{"compound": "tetragonal CoV2", "space_group": "I4/mcm", "method": "optB88-vdW", "average volume per atom [Å^3/atom]": 12.6}
{"compound": "hexagonal PbMgS2", "space_group": "P63mc", "method": "r²SCAN+rVV10+SOC", "average volume per atom [Å^3/atom]": 25.4}
{"compound": "fluorite-type Sn2Pt", "space_group": "Fm-3m", "method": "DFT (PBEsol)", "average volume per atom [Å^3/atom]": 22.4, "measured": "volume 22.19 Å³/atom (diffraction)"}
{"compound": "monoclinic K3CsFr2I6", "space_group": "C2/m", "method": "r2SCAN meta-GGA", "average volume per atom [Å^3/atom]": 52.4}
{"compound": "monoclinic GaInSTe", "space_group": "Pm", "method": "DFT-LDA", "average volume per atom [Å^3/atom]": 25.3}
{"compound": "rhombohedral BiKSSe", "space_group": "R3m", "method": "SCAN+rVV10", "average volume per atom [Å^3/atom]": 28.4}
{"compound": "LaAuZnAs2", "space_group": "P3m1", "method": "AM05", "average volume per atom [Å^3/atom]": 22.3}
{"compound": "trigonal Mo5WN3", "space_group": "P3m1", "method": "HSE06 hybrid DFT", "average volume per atom [Å^3/atom]": 11.7}
{"compound": "baddeleyite-type NbNO", "system": "(010) in-plane biaxial strain of +0.5%", "method": "PET-OMat-S+D3(BJ) (machine-learned potential)", "average volume per atom [Å^3/atom]": 11.0, "measured": "unstrained NbNO (P21/c): volume 10.65 Å³/atom (diffraction)"}
{"compound": "cubic Cu3AsS4", "space_group": "P-43m", "system": "uniaxial strain ε = -2% along [110]", "method": "DFT (PBEsol)", "average volume per atom [Å^3/atom]": 17.7, "measured": "unstrained Cu3AsS4 (Pmn21): volume 18.27 Å³/atom (diffraction)"}
{"compound": "hexagonal In2CuAuO4", "space_group": "P-6m2", "method": "r2SCAN meta-GGA", "average volume per atom [Å^3/atom]": 14.2}
{"compound": "orthorhombic ZnCuHfMg", "space_group": "Imm2", "method": "DFT (PBEsol)", "average volume per atom [Å^3/atom]": 16.1}
{"compound": "Cs2CaBr2I2", "space_group": "I4/mmm", "method": "DFT (PBEsol)", "average volume per atom [Å^3/atom]": 42.9}
{"compound": "rhombohedral Al4NP2As", "space_group": "R3m", "system": "under an applied pressure of 6 GPa", "method": "r2SCAN meta-GGA", "average volume per atom [Å^3/atom]": 17.4}
{"compound": "Ir3Ga2Al", "space_group": "P4/mmm", "method": "PET-OMAD-S (machine-learned potential)", "average volume per atom [Å^3/atom]": 13.6}
{"compound": "tetragonal Ni2HfSi2", "space_group": "I4/mmm", "system": "uniaxial strain ε = +1% along [001]", "method": "revTPSS", "average volume per atom [Å^3/atom]": 13.2}
{"compound": "MgRuAl", "space_group": "Pmmm", "method": "r2SCAN meta-GGA", "average volume per atom [Å^3/atom]": 18.3}
{"compound": "monoclinic Al4SiGe3P4", "space_group": "Cm", "method": "r2SCAN meta-GGA", "average volume per atom [Å^3/atom]": 21.2}
{"compound": "orthorhombic MnSr2O3", "space_group": "Immm", "method": "DFT (PBEsol)", "average volume per atom [Å^3/atom]": 14.2}
{"compound": "cubic CdAu3", "space_group": "Pm-3m", "method": "r2SCAN meta-GGA", "average volume per atom [Å^3/atom]": 18.0, "measured": "CdAu3 (P4/mmm): volume 17.46 Å³/atom (diffraction)"}
{"compound": "monoclinic Tl2KRbBr2Cl2", "space_group": "P2/m", "method": "mBEEF", "average volume per atom [Å^3/atom]": 37.4}
{"compound": "orthorhombic Al2TiSi", "space_group": "Cmcm", "method": "r2SCAN meta-GGA", "average volume per atom [Å^3/atom]": 15.3}
{"compound": "tetragonal PdBaGe3", "space_group": "I4mm", "system": "under an applied pressure of 2 GPa", "method": "SCAN", "average volume per atom [Å^3/atom]": 21.0}
{"compound": "CaPt3Al2", "space_group": "P6/mmm", "method": "DFT (PBEsol)", "average volume per atom [Å^3/atom]": 17.4}